[PBEsol] Ge3C (No. 160), neutral Ge-on-C antisite defect, Ge-rich limit, 28-atom supercell: formation energy = 0.32 eV
[SevenNet-l3i5+D3(BJ) (machine-learned potential)] Li2TaNbO6 (No. 148): ΔH_f = -2.61 eV per atom
[LDA] Li3Sb (Pm-3m), (111) surface, 11.8 Å film: work function = 4.10 eV
[r²SCAN+D3(BJ)] CsAs4F13 (I-4), neutral F vacancy (site 4 of 4), 36-atom cell: net spin magnetisation per cell = 1 Bohr magnetons, highest spin moment of any atom = 0.137 Bohr magnetons
[PBEsol] In2Ga2PAs2Sb (No. 25) (remark: doubtful): G_VRH = 31.13 GPa, Hill-averaged Young's modulus = 79.45 GPa, Poisson's ratio (Hill) = 0.276, Vickers hardness H_V from an empirical formula = 4.701 GPa, polycrystalline P-wave velocity = 4.340 km/s, isotropic aggregate V_S = 2.414 km/s
[LDA] TiCoNi2Al2(010) slab (No. 38), t_film = 8.1 Å: work function = 4.76 eV
[LDA] SnZn2O3 (Cm): ΔH_f = -1.60 eV per atom
[PBE] TiSi3C4 (P3m1): theoretical band gap = 1.10 eV
[PBEsol] ScInO3 (No. 155), neutral native Sc interstitial, 40-atom supercell: maximum host-atom displacement Δr_max = 3.023 Å
[PBE] PdSn4(001) slab (No. 68), t_film = 9.8 Å: DOS within ~0.2 eV of E_F = 0.598 states/eV per atom
[r2SCAN] 4Hb-tantalum diselenide (No. 194), nanosheet, 3 ML: work function = 4.79 eV
[r2SCAN] MgNiO2 (No. 166), neutral Ni vacancy defect, 28-atom supercell: theoretical widest gap in the density of states around E_F = 2.065 eV, theoretical energy separation between the highest filled and lowest empty states = 0.000 eV
[PBE] W2GeSi3(010) slab (No. 38), t_film = 9.2 Å: average nearest-neighbor distance ⟨d_NN⟩ = 2.541 Å, film thickness measured between the outermost atomic centers = 7.517 Å, shortest interatomic contact = 2.493 Å
[HSE06] CdHgSe2 (No. 115), neutral Hg-on-Cd antisite defect, 32-atom supercell: theoretical widest gap in the density of states around E_F = 0.668 eV, theoretical energy separation between the highest filled and lowest empty states = 0.668 eV
[PBEsol] ScInN2, (100) film, about 10 Å thick ({110} on the underlying cubic axes), with Ga for the outermost Sc: average nearest-neighbor distance ⟨d_NN⟩ = 2.080 Å, thickness t measured between outermost atomic centres = 8.317 Å, substituent–host nearest-neighbor distance in the film = 1.864 Å
[PBEsol] Ru2CSi(100) slab (No. 4), t_film = 4.4 Å: E_surf = 1.99 J m⁻²
[HSE06] antimony tribromide (No. 12), nanosheet, 2 ML: theoretical band gap = 3.06 eV
[LDA] titanium orthosilicate (No. 65), neutral Si vacancy defect, 24-atom supercell (remark: doubtful: the moment doesn't fit the electron count, so bands are partly filled on this k-mesh): theoretical widest gap in the density of states around E_F = 1.427 eV, theoretical energy separation between the highest filled and lowest empty states = 0.000 eV
[PBE] RhPtO4(010) slab (No. 65), t_film = 12.9 Å: average nearest-neighbor distance ⟨d_NN⟩ = 1.981 Å, film thickness measured between the outermost atomic centers = 12.24 Å, shortest interatomic contact = 1.939 Å
[PBE] ZrTaC2 (P4/mmm), (110) surface, 4.6 Å film: average nearest-neighbor distance ⟨d_NN⟩ = 2.206 Å, film thickness measured between the outermost atomic centers = 2.309 Å, shortest interatomic contact = 2.128 Å
[PBE+D3] theta-aluminum oxide(100) slab (No. 12), t_film = 11.5 Å: ionization potential (IP) = 6.92 eV
[PBEsol] InGaNAs (No. 156): DOS within ~0.4 eV of E_F = 0.309 states/eV per atom
[PBE] Ta2W2GeSi7 (No. 8), As-for-Si substitution (site 5 of 7), 14.3% As-doped: DOS within ~0.4 eV of E_F = 0.267 states/eV per atom
[LDA] CdZn5TeS2Se3 (No. 8): reciprocal of the direction-averaged inverse hole effective mass = 0.246 m_0, ΔH_mix relative to CdZn5S3Se3 (Cm) and CdZn5Te3Se3 (Cm) = 13.99 meV atom⁻¹
[PBEsol] perovskite YTiO3 (No. 62): DOS within ~0.4 eV of E_F = 0.519 states/eV per atom
[PBE+D3(BJ)] 1T-PtSe2 (P-3m1), neutral Se-on-Pt antisite, under +1.5% of biaxial strain in the (0001) plane, 27-atom cell (remark: doubtful: the average over energy may be far from the value at the Fermi level itself, and can even change the other way): DOS within ~0.4 eV of E_F = 0.352 states/eV per atom
[PBEsol+D3] alpha-magnesium chloride (No. 166), nanosheet, 3 ML: CBM depth below vacuum = 2.66 eV
[PBE] GaAlO3 (No. 155): theoretical widest gap in the density of states around E_F = 3.771 eV, theoretical energy separation between the highest filled and lowest empty states = 3.771 eV; vs measured: GaAlO3 (alloy, R-3c): band gap = 6.45 eV (film, XPS energy-loss onset)
[PBEsol] Pb4GeSeTe4(11-20) slab (No. 160), t_film = 6.6 Å: average nearest-neighbor distance ⟨d_NN⟩ = 2.839 Å, film thickness measured between the outermost atomic centers = 4.495 Å, shortest interatomic contact = 2.550 Å
[PBE] TiIrO4 (No. 47), neutral Ti vacancy defect (site 1 of 2), supercell size: 24 atoms, reference: pure elements: formation energy = 10.81 eV
[MACE-MPA-0 (machine-learned potential)] Al2GaP2As (Imm2): volume = 21.6 Å3/atom
[PBE] ditantalum nitride (No. 164): volume = 13.6 Å3/atom